crystal; symmetry; system; method; calculated energy gap [eV]; measured
Ag3 As1 O4; #121; -; r2SCAN+rVV10; 0.00; Ag3 As1 O4 (P-43n): band gap 1.55 eV (powder, diffuse reflectance)
Bi2 F2 Ga1 Li1 O4; #13; -; HSE06; 4.30; -
Hf1 Li1 N3 Zr1; #166; -; r2SCAN; 1.45; -
B3 Cr1 S6; #148; -; r2SCAN; 1.70; -
Ca1 Cr2 O4; #11; -; r2SCAN+U; 3.15; -
Ge1 Na2 O3; #36; -; an optimally tuned hybrid with spin-orbit coupling; 6.83; -
As2 Fe2 K2 O9; #2; -; r2SCAN+U; 3.02; -
Na3As; P63cm; -; HSEsol; 0.72; -
Ca2SiO4; P-3m1; -; DD-r2SCANH; 7.71; -
Cs2HgCdCl6; Fm-3m; -; HSE06; 1.74; -
Co1 Zn2 Zr3; #123; no spin; r2SCAN; 0.00; -
UFe4P12; Im-3; -; r2SCAN; 0.38; band gap 0.05 eV (filled skutterudite, single crystal, transport gap from exp(Eg/2kT) fit, resistivity vs temperature)
Ga1 Te6 Y3; #43; -; HSE06; 0.94; -
Au1 C2 Na1 O6; #67; -; DD-r2SCANH with spin-orbit coupling; 6.02; -
Cs2MgPdF6; I4/mmm; -; r2SCAN+rVV10; 1.96; -
Bi1 Cs1 P2 S6; #7; -; r2SCAN+rVV10; 1.81; -